lutetium hafnate pyrochlore was studied in DFT-PBEsol, where its theoretical band gap equals 2.48 eV.
WMoCoAl in No. 216 was studied in MACE-MPA-0 (machine-learned potential), where its longitudinal speed of sound in a polycrystal equals 5.570 km/s, its transverse speed of sound in a polycrystal equals 2.511 km/s and its elastic Debye temperature equals 350.6 K.
Within PET-MAD-S 1.6 (machine-learned potential), HfZr3V4Ge4 in No. 107 is found to have a volume of 16.8 Å³/atom.
Within hybrid DFT (HSE06), K4ZnSb2 in No. 166 is found to have a mean electron mass of 0.24 m_e.
monoclinic indium(II) selenide in No. 12 ([010]–[100] shear strain: +1.12%) was studied in r2SCAN+D3(BJ), where its energy relative to the unstrained cell equals 0.264 meV/atom and its shear stress equals 0.276 GPa.
WAs2 in C2/m was studied in DFT (r2SCAN) (remark: without LO-TO splitting), where its top optical phonon equals 292 cm-1.
Within DFT (LDA), HgZnSSe in No. 25 is found to have an energy of formation of -0.47 eV/atom.
W2GaC in No. 160 (+2.4% equibiaxial strain in (0001)) was studied in DFT-PBEsol, where its volume equals 13.2 Å³/atom.
SrMgAl4 in No. 191 (+2% [11-20] uniaxial strain, lateral dimensions fixed) was studied in DFT (r2SCAN), where its theoretical band gap equals 0.00 eV.
Within HISS, Pt4Ag3 in I4/mmm is found to have a density of states within about 0.2 eV of the Fermi level of 0.402 states/eV per atom.
Within HSE06+D3(BJ), Sc3VO4Br4 in Fmm2 (at 3 GPa) is found to have a largest spin moment on one atom of 1.639 μB.
Within rev-vdW-DF2, CsKPdSi2 in No. 187 is found to have a volume of 40.9 Å³/atom.
NbTiGe in I4/mmm (on the lattice of HfTiGe) was studied in DFT (r2SCAN), where its mean distance to the nearest neighbour equals 2.724 Å and its mean distance from the Nb site to its 5 nearest neighbours equals 2.757 Å.
Within SevenNet-l3i5 (machine-learned potential), SrRh2P2 in No. 154 is found to have a bulk modulus of 128 GPa.
Within DFT (LDA), VAu in No. 129 (constrained to the TiAu lattice) is found to have a net moment of 0.22 μB/atom.
YCO3F in P-62m was studied in r2SCAN+D3(BJ)-ATM, where its highest zone-centre vibration of the computed cell equals 1504 cm⁻¹.
Within MACE-MPA-0 (machine-learned potential), Ga2Te5 in I4/m is found to have a lowest optical phonon at the zone centre (negative if imaginary) of 53.94 cm⁻¹.
Within DFT (r2SCAN), Sr5Mg3Ge4 in P-43m is found to have a bulk modulus of 35 GPa.
Within MACE-MPA-0 (machine-learned potential), CaIrCuZn in No. 160 is found to have an elastic constant C44 of 15.52 GPa, a Poisson's ratio (Hill average) of 0.293, a longitudinal speed of sound in a polycrystal of 3.735 km/s, a transverse speed of sound in a polycrystal of 2.022 km/s and an elastic Debye temperature of 246.9 K.
Ag2PtCuAl2 in C2 was studied in AM05, where its density of states within about 0.2 eV of the Fermi level equals 0.310 states/eV per atom.
Ni3PdAg in No. 15 was studied in PBEsol+DMFT, where its largest lasting moment of a d shell in the paramagnet equals 0.537 μB, its largest instantaneous moment of a d shell equals 1.039 μB and its mass enhancement of the quasiparticles equals 3.269.
Within DFT-PBEsol, Si2CN4 in No. 41 (+0.5% equibiaxial strain in (001)) is found to have a volume of 13.5 Å³/atom.
In the lab, SiO2 (P42/mnm) shows an optical gap of 8.75 eV (single crystal, 290 K, optical absorption threshold). Within hybrid DFT (HSE06), beta-cristobalite silicon(IV) oxide in No. 122 is found to have a theoretical smallest direct gap of 7.604 eV.
Within rVV10, SrPb2O2I2 in No. 12 (remark: doubtful) is found to have a hole mass (harmonic mean over directions) of 2.256 m_e.